Computed values

Formula; Space group; System; Method; Remark; Result; expt.
rutile tin dioxide; -; -; DFT-r2SCAN; -; "elastic stiffness constant C33 439.4 GPa; elastic stiffness constant C44 100.7 GPa; Poisson's ratio νH in the Hill approximation 0.292"; C33 = 449.6 GPa (cassiterite (rutile structure), 298 K), C44 = 103 GPa (single crystal, ultrasonic pulse superposition), Poisson's ratio = 0.29 (single crystal, Voigt-Reuss-Hill average of ultrasonic elastic constants)
BaCa4Si3; P4/mmm; -; DFT (LDA); -; electronic DOS in a window of about ±0.2 eV centered on the Fermi energy 0.663 states/eV per atom; -
Pt2CoIrSi8; R3m; -; PET-OMat-S (machine-learned potential); -; elastic stiffness constant C44 22.33 GPa; -
L12 AuCu3; Pm-3m; -; BLYP; doubtful; mean Fermi velocity ⟨vF⟩ 9.010 10⁵ m/s; -
ordered Ga0.5Al0.5As; P3m1, #156; -1% isotropic strain within the (0001) plane; DFT-PBEsol; -; atomic volume 22.6 A^3/atom; -
VFe; Pm-3m; -; DFT-r2SCAN; doubtful; atomic volume 12.6 A^3/atom; volume = 12.32 Å³/atom (diffraction)
HgZn5Se6; Pm, #6; +2% isotropic strain within the (001) plane; HSE06@PBE; -; theoretical lowest direct bandgap 1.558 eV; -
Sr2TiNbO6; P4/mmm, #123; +0.8% isotropic strain within the (100) plane; DFT-r2SCAN; -; theoretical band-gap energy 0.00 eV; -